Simulation summary

rhombohedral ordered AlP0.75As0.25 (R3m), on the lattice of Ga4P3As by DFT (PBEsol) -> direction-averaged hole mass m_h (harmonic mean) 0.342 m₀
orthorhombic Bi2ScSb (Cmc2_1) by DFT (PBEsol) -> cell volume per atom 26.4 Å^3/atom
cubic AlAg2NaF6 (Fm-3m), at 6 GPa by hybrid DFT (HSE06) (remark: doubtful: two programs disagree under PBEsol) -> direction-averaged hole mass m_h (harmonic mean) 3.117 m₀
rhombohedral Ba3Cr2O8 (barium chromate(V)) (R-3m), +0.75% biaxial strain in the (10-10) plane by DFT (LDA) -> computed E_g 0.00 eV
tetragonal Ni4Pd3Fe (I4/mmm) by EAM (force field) -> bulk modulus B_0 149 GPa
cubic C4H12Br4FeAs (F-43m), at 1 GPa by r²SCAN+D3(BJ) -> cell volume per atom 13.9 Å^3/atom
orthorhombic NiCoSi (Pnma) by vdW-DF-C09 -> DOS within ~0.4 eV of E_F 0.790 states/eV per atom
trigonal Hg2PbTe3 (P-3m1) by hybrid DFT (HSE06) -> computed E_g 0.00 eV
MgSnAs2O8 (C2/m), on the lattice of MgSnP2O8 by r²SCAN-L -> CBM effective mass 0.39 m₀
orthorhombic RuLaC2 (Amm2) by MS1 (remark: doubtful: it includes the strain energy of another functional's geometry) -> formation energy per atom -0.12 eV per atom
monoclinic AlNbO4 (C2/m), +0.8% uniaxial strain along [010] by DFT (PBEsol) -> cell volume per atom 11.8 Å^3/atom
SrMg5P4 (P-3m1) by MACE-MPA-0 (machine-learned potential) -> cell volume per atom 21.3 Å^3/atom
monoclinic NbTaPtTe6 (Cm), -3% biaxial strain in the (001) plane by vdW-DF-C09 -> computed E_g 0.00 eV
orthorhombic PbH3BrClF (Pnma), on the lattice of SnH3BrClF by r²SCAN+rVV10 -> CBM effective mass 1.67 m₀
tetragonal RhTi (P4/mmm), +3% uniaxial strain along [001] by rSCAN -> computed E_g 0.00 eV; vs measured: unstrained RhTi (phase not stated): band gap 0 eV (a metal, no gap)
trigonal CaCsSbCl6 (P312) by MACE-MPA-0 (machine-learned potential) -> cell volume per atom 39.5 Å^3/atom
dry ice (carbon dioxide), at 0.5 GPa by HSE06+D3 (remark: doubtful) -> direction-averaged hole mass m_h (harmonic mean) 4.630 m₀
tetragonal PtCo3Fe3Mn (P4mm), -3% biaxial strain in the (001) plane, other dimensions held by DFT (LDA) (remark: not the ground state; doubtful) -> DOS within ~0.2 eV of E_F 1.204 states/eV per atom, degree of spin polarisation around E_F 18.11 %, maximum local spin moment 2.002 Bohr magnetons, magnetocrystalline anisotropy K per atom (K > 0 for an easy axis) 0.247 meV atom⁻¹, uniaxial magnetocrystalline anisotropy constant K_u (positive for easy axis) 3.968 MJ/m³, local orbital moment on the most magnetic species 0.087 Bohr magnetons
orthorhombic NbGe2 (niobium digermanide) (Pnma) by DFT (PBEsol) -> formation energy per atom -0.34 eV per atom; vs measured: NbGe2 (P6222): formation enthalpy -20.8 kcal/mol (298 K)
stannite-type silver zinc tin sulfide by PBEsol+U -> median photon energy of the optical transitions 4.085 eV
HfTa2Zn3 (P4/mmm) by SOGGA11 (remark: without LO-TO splitting) -> ω_max(Γ) 189 1/cm
Ir2Tl5 (C2/c) by HSE12s -> cell volume per atom 23.2 Å^3/atom
SrCa7Ni4 (P1), +4.5% biaxial strain in the (100) plane by DFT (r2SCAN) -> DOS within ~0.4 eV of E_F 0.815 states/eV per atom, E_strained − E_unstrained 14.34 meV atom⁻¹, mean in-plane stress σ_∥ (positive = tensile) 1.486 GPa
cubic AlFe4U (F-43m) by DFT (PBEsol) (remark: doubtful; without LO-TO splitting) -> ω_max(Γ) 347 1/cm
hexagonal ZnKP (P-6m2) by hybrid DFT (HSE06) -> cell volume per atom 24.8 Å^3/atom; vs measured: ZnKP (P63/mmc): volume 24.48 Å³/atom (diffraction)
rhombohedral ordered Cd0.6Mg0.4Se0.8Te0.2 (R3m) by BEEF-vdW -> computed E_g 0.32 eV
rhombohedral Rb3TeO3F3 (R3) by GAM -> formation energy per atom -1.93 eV per atom
tetragonal CoUP2 (P4/nmm), +3% uniaxial strain along [001] by DFT (PBEsol) (remark: doubtful) -> c 9.353 Å
SrTe3 (P-421m) by GAM -> CBM effective mass 0.37 m₀
rhombohedral InHfS2 (R-3m) by DFT (PBEsol) -> single-crystal elastic constant C13 6.79 GPa, single-crystal elastic constant C33 98.73 GPa, single-crystal elastic constant C44 2.76 GPa, Poisson's ratio (Voigt–Reuss–Hill average) 0.335
InSb4S7 (P-3m1) by r²SCAN+rVV10 -> DOS within ~0.4 eV of E_F 0.243 states/eV per atom
Hf2TiS4Se2 (P-3m1), on the lattice of Hf2SnS4Se2 by r²SCAN+D3(BJ) -> average nearest-neighbor distance 2.562 Å, avg. NN distance at the Ti site (6 neighbors) 2.584 Å